Calculated properties

## Ti2ZrMoSi4 (Pmm2)
GGA-PBE results
formation energy: -0.40 eV per atom

## YLaSi2O7 (C2)
rSCAN results
remark: doubtful: it includes the strain energy of another functional's geometry
formation energy: -3.44 eV per atom

## MnZn4S5 (P63mc)
SevenNet-0 (machine-learned potential) results
remark: without LO-TO splitting
highest phonon wavenumber at q = 0 (without LO–TO splitting): 299 1/cm

## PbSnSTe (P4/mmm), at 2 GPa
PET-OMat-S (machine-learned potential) results
cell volume per atom: 29.4 Å3/atom

## Ta3V7C6 (P-62m)
GGA-PBEsol results
cell volume per atom: 10.2 Å3/atom

## CdCl2 (cadmium chloride) (R-3m), sheared by +1.5% between the [0001] and [1-100] axes
DFT-LDA results
strain energy E_s: 0.115 meV atom⁻¹
shearing stress (τ): 0.109 GPa

## B2 RuZr (Pm-3m)
GGA-PBEsol results
cell volume per atom: 16.9 Å3/atom
experiment: volume 17.16 Å³/atom (diffraction)

## Ti2Si3C5 (P3m1), +2.4% uniaxial strain along [1-100], other dimensions held
GGA-PBEsol results
remark: doubtful
m_h* (harmonic average over directions): 0.679 m₀

## RbBe2BO3F2 (R32)
revPBE+D3(BJ) results
calculated band gap E_g: 6.28 eV
experiment: optical gap 8.18 eV (UV absorption edge)

## NaCrN2 (I-42d), +1.6% isotropic strain within the (001) plane
GGA-PBEsol results
magnetic moment: 0.18 Bohr magnetons per atom

## ScInN2 (R-3m), -2.4% (0001) biaxial strain, out-of-plane dimension fixed
GGA-PBEsol results
calculated min. direct gap: 2.846 eV

## MnNiSi (Pnma)
GGA-PBE results
magnetic moment: 0.94 Bohr magnetons per atom
experiment: saturation moment per atom 0.8733 μB (saturation magnetization)

## Ga2AlB3P6 (P3m1)
rev-vdW-DF2 results
a: 3.243 angstrom
c lattice constant: 22.42 angstrom
mass density: 3.128 g/cm3
nearest-neighbor distance averaged over all atoms: 2.197 angstrom

## CaZnAsI (Pmm2)
GGA-PBE results
remark: doubtful
m_h* (harmonic average over directions): 1.779 m₀

## rutile tin dioxide (P42/mnm), +3.6% isotropic strain within the (001) plane
GGA-PBE results
calculated band gap E_g: 0.71 eV
experiment: SnO2 (P42/mnm): band gap 3.7 eV (n-type)

## SmS (samarium monosulfide) (Fm-3m)
PET-OMat-S (machine-learned potential) results
cell volume per atom: 22.7 Å3/atom
experiment: volume 23.15 Å³/atom (diffraction)